wurtzite CuCl [P63mc]; GFN1-xTB (tight binding); volume per atom: 20.9 Å³ per atom [measured: volume = 21.25 Å³/atom (diffraction)]
rock-salt GeS [Fm-3m]; LDA+SOC; volume per atom: 18.7 Å³ per atom [measured: GeS (Pnma): volume = 20.48 Å³/atom (diffraction)]
Ni1 Pt1 [P-6m2]; EAM (force field); volume per atom: 12.5 Å³ per atom
SiBr4 [P21/c], -0.75% uniaxial strain along [001]; rev-vdW-DF2; volume per atom: 32.6 Å³ per atom [measured: unstrained SiBr4 (P21/c): volume = 33.91 Å³/atom (147 K, diffraction)]
Al3 N4 Y1 [Pm-3m]; r2SCAN meta-GGA; volume per atom: 10.4 Å³ per atom
Mn3S4 [Fd-3m], +1.2% biaxial strain in the (111) plane; DFT (PBE); volume per atom: 18.0 Å³ per atom
Cu1 F1 [P63/mmc]; DFT (PBEsol); volume per atom: 13.4 Å³ per atom
C1 Si3 [R3m], biaxially strained by +1.2% in the (0001) plane; DFT (PBEsol); volume per atom: 14.6 Å³ per atom
Bi2S3 [R-3m], -2% uniaxial strain along [11-20]; PBEsol+D3(BJ); volume per atom: 24.1 Å³ per atom [measured: unstrained Bi2S3 (Pnma): volume = 25.35 Å³/atom (diffraction)]
4H-ZnS; DFT-LDA; volume per atom: 18.7 Å³ per atom [measured: volume = 19.81 Å³/atom (4-layer polytype, diffraction)]
K1 O6 Ta1 Ti2 [P4mm], under 10 GPa; PET-OMat-S (machine-learned potential) (remark: not the ground state); volume per atom: 12.0 Å³ per atom
Hf1 Sn3 Te8 [R-3m]; WC; volume per atom: 31.5 Å³ per atom
tetragonal perovskite BaTiO3, biaxially strained by -0.75% in the (001) plane; PET-MAD-S 1.6 (machine-learned potential); volume per atom: 12.9 Å³ per atom [measured: unstrained BaTiO3 (P4mm): volume = 12.81 Å³/atom (298 K, diffraction)]
Cd3 Pr1 [R-3m], biaxially strained by +1% in the (0001) plane; DFT (PBE); volume per atom: 25.3 Å³ per atom
F4 Pb1 [I4/mmm]; DFT-LDA; volume per atom: 13.2 Å³ per atom [measured: volume = 14.48 Å³/atom (diffraction)]
Be1 O2 Zn1 [Pmn21], biaxially strained by -2% in the (001) plane; SevenNet-l3i5 (machine-learned potential); volume per atom: 9.1 Å³ per atom